Simulation summary

AM05 predicts that O4 Ta1 V1 [P4̄m2] has an average volume per atom of 9.8 A^3/atom.
optB88-vdW gives Ba2 O6 Ru1 Ta1 [P4/mmm] a heat of formation of -2.88 eV atom⁻¹.
CHGNet 0.3.0 (machine-learned potential) gives Ba1 Ca1 O6 Ti2 [Imm2] ((100) biaxial strain, ε = +2%) an average volume per atom of 13.3 A^3/atom.
optB86b-vdW predicts that C1 Ta1 [P6₃/mmc] has an average volume per atom of 13.1 A^3/atom. Experiment gives C1 Ta1 (Fm-3m) a volume of 11.04 Å³/atom (diffraction).
r2SCAN gives an ultrathin sheet of C (remark: without LO-TO splitting) a maximum zone-center phonon frequency (no LO-TO splitting) of 1597 cm⁻¹.
r2SCAN predicts that Al1 Ga1 N1 P1 [Pmm2] has an average volume per atom of 15.1 A^3/atom.
PBEsol predicts that K4CdP2 [R-3m] (-0.8% uniaxial strain along [11-20]) has an average volume per atom of 34.9 A^3/atom.
Stillinger-Weber (force field) gives Cd1 Hg1 S1 Te1 [P3m1] (ε = +1% along [0001], all other strain components zero) (remark: without LO-TO splitting) a maximum zone-center phonon frequency (no LO-TO splitting) of 326 cm⁻¹.
PBEsol predicts that Ga3AlN4 [Cm] (+1.5% uniaxial strain along [001]) has a calculated energy gap of 2.30 eV. Experiment gives Al0.25Ga0.75N (alloy) an optical gap of 4.2 eV (film, nanostructure, 10 K, approximate absorption edge, waveguide layer in GaN quantum dot heterostructure, photoluminescence excitation).
r2SCAN predicts that K1 La1 O6 Ti2 [P4/mmm] (remark: doubtful) has a heat of formation of -3.35 eV atom⁻¹.
LDA predicts that K1 Na1 Se1 [P4/nmm] has a frequency of the lowest Γ-point optical mode (negative values denote imaginary frequencies) of 86.69 cm⁻¹.
r2SCAN gives Sn1 Te2 [P3̄m1] a DOS near E_F (about ±0.2 eV) of 0.495 states/eV per atom and an average Fermi velocity of 9.411 10⁵ m/s.